First-principles data

TaNbS$_{2}$Se$_{2}$ [#187]; PBE+D3(BJ); E$_{form}$ -0.98 eV/atom
SnZr$_{2}$WSe$_{8}$ [#156]; rev-vdW-DF2; V/N 24.1 A^3/atom
Na2GeO2 [C2/c]; PBEsol; harmonic average of the effective mass of holes over crystal directions 3.479 mₑ
LiC [#71], biaxial ε$_{∥}$ = -2.25%, (100) plane; LDA; V/N 10.6 A^3/atom; vs lab value: unstrained LiC (Immm): volume 11.99 Å³/atom (diffraction)